Calculated properties

tetragonal TiPt3In2 (No. 123) | HSE12s | density of states within about 0.2 eV of the Fermi energy 0.266 states/eV per atom
CsCl-type ruthenium aluminide, under biaxial strain of -0.75% in the (110) plane | hybrid DFT (HSE06) | density of states within about 0.2 eV of the Fermi energy 0.614 states/eV per atom | Fermi velocity averaged over the Fermi surface 6.846 10⁵ m/s | strain energy 2.035 meV/atom | half-trace of the in-plane stress tensor (compression negative) -3.343 GPa
rhombohedral Mo2Mn3Si (No. 166) | PBEsol+SOC | density of states within about 0.2 eV of the Fermi energy 1.112 states/eV per atom | largest local spin magnetic moment μ_spin 1.287 μB | largest single-atom μ_orb (magnitude) 0.012 μB
rhombohedral GaSb (gallium antimonide) (No. 166), [0001] axis strained uniaxially by +1% | DFT (PBEsol) | density of states within about 0.2 eV of the Fermi energy 0.052 states/eV per atom | strain energy 0.811 meV/atom | tension-positive uniaxial stress 0.877 GPa
tetragonal Zr3HfCu2 (No. 123) | optPBE-vdW | density of states within about 0.2 eV of the Fermi energy 1.073 states/eV per atom
orthorhombic OsCu5 (No. 65), constrained to the OsPt5 lattice | DFT-LDA | density of states within about 0.2 eV of the Fermi energy 0.937 states/eV per atom
Mo2P3 (P-6m2), +0.75% biaxial strain in the (0001) plane | revTPSS | density of states within about 0.2 eV of the Fermi energy 0.232 states/eV per atom | strain energy 1.357 meV/atom | half-trace of the in-plane stress tensor (compression negative) 1.918 GPa
tetragonal TiHfZr2 (No. 123) | mBEEF | density of states within about 0.2 eV of the Fermi energy 1.532 states/eV per atom | Fermi velocity averaged over the Fermi surface 3.806 10⁵ m/s
orthorhombic ZrMoW2N2 (No. 38) | hybrid DFT (HSE06) | density of states within about 0.2 eV of the Fermi energy 0.364 states/eV per atom
tetragonal HfNb2Mo (No. 123), under +4.5% shear between [001] and [100] | LAK | density of states within about 0.2 eV of the Fermi energy 1.095 states/eV per atom | Fermi velocity averaged over the Fermi surface 4.411 10⁵ m/s
V2Pt (Fmmm) | DFT-LDA | density of states within about 0.2 eV of the Fermi energy 1.196 states/eV per atom | Fermi velocity averaged over the Fermi surface 2.812 10⁵ m/s
rhombohedral NbMo4 (No. 166) | MGGAC | density of states within about 0.2 eV of the Fermi energy 0.491 states/eV per atom
Zr6In2N (Fm-3m) | rev-vdW-DF2 | density of states within about 0.2 eV of the Fermi energy 1.177 states/eV per atom
monoclinic SrCaN4 (No. 5) | LAK | density of states within about 0.2 eV of the Fermi energy 0.435 states/eV per atom
monoclinic RbK3N4F2 (No. 8) | rMS-RPBEl | density of states within about 0.2 eV of the Fermi energy 0.482 states/eV per atom
tetragonal Si5CGe4 (No. 119), under +1.2% shear between [110] and [001] | DFT (PBEsol) | density of states within about 0.2 eV of the Fermi energy 0.087 states/eV per atom | strain energy 0.618 meV/atom | shearing stress 0.884 GPa
orthorhombic TiWCoCu (No. 47) | OFR2 | density of states within about 0.2 eV of the Fermi energy 0.875 states/eV per atom | Fermi velocity averaged over the Fermi surface 3.779 10⁵ m/s
tetragonal VPd2Cu (No. 123) | MS1 | density of states within about 0.2 eV of the Fermi energy 0.794 states/eV per atom | Fermi velocity averaged over the Fermi surface 3.598 10⁵ m/s
LaPdAsF (P4/nmm) | hybrid DFT (HSE06) | density of states within about 0.2 eV of the Fermi energy 0.738 states/eV per atom
rhombohedral TaO (tantalum monoxide) (No. 166), at 8 GPa | DFT (PBEsol) | density of states within about 0.2 eV of the Fermi energy 0.412 states/eV per atom | Fermi velocity averaged over the Fermi surface 8.055 10⁵ m/s
trigonal NbMo2Se2Te4 (No. 156), at 3 GPa | r²SCAN+SOC | density of states within about 0.2 eV of the Fermi energy 0.442 states/eV per atom
cubic FeIr7 (No. 225), at 10 GPa | BEEF-vdW (remark: not the ground state; doubtful) | density of states within about 0.2 eV of the Fermi energy 0.983 states/eV per atom
body-centered cubic molybdenum, [110] axis strained uniaxially by -1% | DFT (r2SCAN) | density of states within about 0.2 eV of the Fermi energy 0.566 states/eV per atom | Fermi velocity averaged over the Fermi surface 8.418 10⁵ m/s | Drude ħω_p (rms average over x, y and z) 8.734 eV | directionally averaged resistivity–mean free path product 6.180 10⁻¹⁶ Ω m² | strain energy 1.655 meV/atom | tension-positive uniaxial stress -3.338 GPa; vs lab value: Mo (Im-3m): product of resistivity and mean free path 6.2 10⁻¹⁶ Ω m² (film, 295 K, by Fuchs' model, Fuchs-Sondheimer fit of resistivity against thickness); unstrained Mo (Im-3m): plasma energy 7.2 eV (295 K, Drude fit)
cubic ZrCo3B (No. 221), constrained to the ZrRh3B lattice | GAM | density of states within about 0.2 eV of the Fermi energy 0.859 states/eV per atom | spin polarisation of the electronic states near the Fermi level -14.51 % | largest local spin magnetic moment μ_spin 1.337 μB